DFT results

Crystal & Symmetry & Case & Method & Remark & Result & observed \\
\hline
YRu & Pm-3m & -1.5% uniaxial strain along [111] & MN12-SX & - & density of states within about 0.2 eV of the Fermi energy 0.453 states/eV per atom; mean carrier speed at the Fermi energy 9.928 10⁵ m/s & - \\
Ti6MoFe & I4/mmm & +2.25% uniaxial strain along [001] & HSE06 & - & calculated band gap 0.00 eV & - \\
CuIn$_{3}$La$_{3}$Pt$_{2}$ & P$\bar{6}$2m, #189 & +3% shear strain between [0001] and [1-100] & HSE06 & - & density of states within about 0.2 eV of the Fermi energy 0.472 states/eV per atom; E(ε) − E(0) 3.256 meV per atom; shear stress 1.472 GPa & - \\
MgSn2O3 & C2/m & -3% biaxial strain in the (001) plane & r2SCAN+D3(BJ) & - & CBM effective mass 0.58 mₑ & - \\
C$_{22}$H$_{10}$Cl$_{4}$N$_{2}$ & P$\bar{1}$, #2 & at 4 GPa & HSE06+D3(BJ) & - & CBM effective mass 1.17 mₑ & - \\
AgHfPt$_{6}$ & Amm2, #38 & - & r2SCAN & - & volume per atom 15.9 Å3/atom & - \\
C$_{5}$TiV$_{4}$ & R$\bar{3}$m, #166 & - & PBEsol & - & formation enthalpy -0.62 eV atom⁻¹ & - \\
FeB-type titanium monosilicide & Pnma, #62 & +3% shear strain between [010] and [001] & HSE06 & - & calculated band gap 0.00 eV & unstrained TiSi (Pnma): band gap = 0 eV (metallic, no gap) \\
Co$_{7}$Ti$_{3}$ & C2/m, #12 & at 5 GPa & r2SCAN & - & volume per atom 11.2 Å3/atom & - \\
BS (boron monosulfide) & P6$_{3}$mc, #186 & - & SevenNet-l3i5 (machine-learned potential) & doubtful: it includes the strain energy of another functional's geometry & formation enthalpy 0.49 eV atom⁻¹ & - \\
GeP$_{2}$ (germanium diphosphide) & Pa$\bar{3}$, #205 & - & HSEsol & - & calculated band gap 0.00 eV & - \\
Al$_{6}$GaNP$_{6}$ & Cm, #8 & - & r2SCAN+D3(BJ) & - & calculated band gap 1.30 eV & - \\
ScBi2S4 & R-3m & - & BEEF-vdW & - & density of states within about 0.2 eV of the Fermi energy 0.424 states/eV per atom & - \\
AlCuGa$_{4}$Te$_{8}$ & P$\bar{4}$2m, #111 & +3% uniaxial strain along [001], other dimensions held & HSE06 & - & average nearest-neighbor distance ⟨d$_{NN}$⟩ 2.628 Å; distance from aluminum to the closest atom in its first coordination shell 2.650 Å; first-shell Al bond distance (max.) 2.650 Å & - \\
Zr2Pd2InAs & I-42d & - & r2SCAN & doubtful & CBM effective mass 0.53 mₑ & - \\
AgIr$_{2}$PtW$_{4}$ & Pmm2, #25 & -1% biaxial strain in the (001) plane & PET-MAD-S 1.6 (machine-learned potential) & - & E(ε) − E(0) 5.046 meV per atom; average in-plane stress (σ$_{xx}$ + σ$_{yy}$)/2 (tensile > 0) -5.430 GPa & - \\
RbLiSiF6 & P312 & - & PET-MAD-S 1.6 (machine-learned potential) & - & compression modulus 34 GPa & - \\
PbMoO$_{4}$ (lead molybdate) & I4$_{1}$/a, #88 & at 16 GPa & PET-MAD-S 1.6 (machine-learned potential) & - & volume per atom 12.7 Å3/atom & PbMoO4 (I41/a) at ambient pressure: volume = 14.88 Å³/atom (diffraction) \\
Ru$_{2}$Se$_{7}$Sr$_{3}$ & I4/mmm, #139 & - & PBEsol & - & calculated band gap 0.00 eV & - \\
LuSe$_{2}$Tl & R$\bar{3}$m, #166 & - & HSE06 & - & calculated band gap 1.55 eV & - \\
Au$_{2}$InSn & P4/mmm, #123 & - & HSE12s & without LO-TO splitting & highest phonon wavenumber at q = 0 (without LO–TO splitting) 189 cm⁻¹ & - \\
C$_{2}$CaCoOs & I$\bar{4}$m2, #119 & - & PET-OMat-S (machine-learned potential) & - & formation enthalpy 0.08 eV atom⁻¹ & - \\
BaSnO2Br2 & P4mm & - & r2SCAN+rVV10 & - & mass per unit volume 5.670 g/cm3; average nearest-neighbor distance ⟨d$_{NN}$⟩ 2.567 Å; lattice parameter along the a axis 3.878 Å; lattice parameter c 8.719 Å; avg. NN distance at the Ba site (4 neighbors) 2.676 Å & - \\
hcp cadmium & P6$_{3}$/mmc, #194 & - & WC & doubtful: the k-mesh, or the interpolation on it, may be too coarse & volume per atom 21.0 Å3/atom & volume = 21.59 Å³/atom (diffraction) \\